Calculated properties

| compound | space group | case | method | remark | result | measured |
|---|---|---|---|---|---|---|
| SrI2 | #148 | - | r2SCAN+rVV10 | - | density ρ 2.70 g/cm3; cohesive energy of the solid 3.49 eV per atom | SrI2 (Pbca): density 4549 kg/m³ (298 K), cohesive energy 234.3 kcal/mol (298 K) |
| NbMnBe | P-62m | - | DFT (r2SCAN) | - | cell volume per atom 12.9 Å³/atom | - |
| K2NaInBi2 | P-4m2 | - | r2SCAN+rVV10 | - | bulk modulus B0 21 GPa | - |
| MgAl2S4 | #82 | start: r²SCAN | G0W0 from r2SCAN | - | smallest direct quasiparticle gap from G0W0 on top of r2SCAN 5.40 eV; Eg,dir − Eg (G0W0 on r2SCAN) 0.04 eV | MgAl2S4 (Pnma): optical gap 4.33 eV (at 13 K, by optical absorption, on a single crystal) |
| TlAlCr2O8 | #12 | - | r2SCAN+rVV10 | - | shear modulus 24 GPa; Young's modulus 60 GPa | - |
| Ca2VTcO6 | #14 | - | r2SCAN+U | - | density ρ 4.83 g/cm3; energy above the lowest-energy combination of other phases 6 meV per atom | - |
| FeAsO4 | #74 | - | r2SCAN+U | - | cell volume per atom 10.9 Å³/atom | FeAsO4 (P21/c): volume 12.36 Å³/atom (diffraction) |
| Li3Gd5Pt3Te9 | #157 | - | r2SCAN+rVV10 | the magnetic order is undecided | total magnetic moment per atom 1.05 μ_B/atom | - |
| Sr2NbMoO6 | C2 | - | DFT (r2SCAN) | - | density ρ 5.88 g/cm3; energy above the lowest-energy combination of other phases 17 meV per atom; cohesive energy of the solid 6.17 eV per atom | - |
| BiSn2Se2I3 | P3m1 | - | r2SCAN+rVV10 | - | total magnetic moment per atom 0.00 μ_B/atom | - |
| RbLi3TiO4 | #87 | - | hybrid DFT (HSE06) | - | calculated lowest direct bandgap 6.32 eV | - |
| AcOF | #166 | - | an optimally tuned hybrid with spin-orbit coupling | - | calculated bandgap energy 6.32 eV | - |
| FeCN2 | #194 | - | DFT (r2SCAN) | - | density ρ 3.90 g/cm3; cohesive energy of the solid 5.42 eV per atom | - |
| K2TaWO6 | #225 | - | DFT (PBE) | - | shear modulus 122.5 GPa; Young's modulus 304 GPa | - |
| Sr2Ti3O8 | C2/m | - | DFT (r2SCAN) | - | density ρ 4.29 g/cm3; energy above the lowest-energy combination of other phases 46 meV per atom; cohesive energy of the solid 6.48 eV per atom | - |
| BaSnF4 | #129 | - | hybrid DFT (HSE06) | - | calculated lowest direct bandgap 4.62 eV | - |
| BaZnBr4 | #88 | - | r2SCAN+rVV10 | - | calculated bandgap energy 4.22 eV | - |
| K2AgPdF5 | #123 | - | r2SCAN+rVV10 | - | formation energy from the elements -2.05 eV per atom | - |
| MgZn2N2 | #164 | - | r2SCAN+rVV10 | - | total magnetic moment per atom 0.00 μ_B/atom | - |
| TlBa2TaO6 | #225 | - | hybrid DFT (HSE06) | - | calculated lowest direct bandgap 4.33 eV | - |
| NaAgO2 | C2/c | - | DFT (r2SCAN) | - | total magnetic moment per atom 0.00 μ_B/atom | - |
| NaBF4 | P3121 | - | DFT (r2SCAN) | - | shear modulus 15 GPa; Young's modulus 38 GPa | - |
| YBO2Se | #36 | - | DFT (PBE) | - | cell volume per atom 19.8 Å³/atom | - |
| TmNiB2 | #62 | - | DFT (PBE) | - | cell volume per atom 11.4 Å³/atom | - |
| BiSbTe3 | #160 | - | hybrid DFT (HSE06) | - | calculated bandgap energy 0.65 eV | - |
| GaThI | #164 | - | r2SCAN+rVV10 | - | total magnetic moment per atom 0.00 μ_B/atom | - |
| LaAgSI2 | R-3m | - | hybrid DFT (HSE06) | - | calculated lowest direct bandgap 3.36 eV | - |
| ScCoC2 | #129 | - | the RPA on formation and cohesion (on PBEsol's orbitals) | from ferromagnetic hcp Co | random-phase-approximation (RPA) formation energy -0.35 eV per atom | - |
| InTeI | Pmn21 | - | hybrid DFT (HSE06) | - | calculated bandgap energy 2.31 eV | - |
| TlCr(SO4)2 | #147 | - | DFT (r2SCAN) | - | calculated lowest direct bandgap 3.15 eV | - |
| ZrVW | #63 | - | DFT (PBE) | - | bulk modulus B0 179 GPa | - |
| elpasolite Cs2AgBiBr6 | - | - | HSEsol | - | total magnetic moment per atom 0.00 μ_B/atom | - |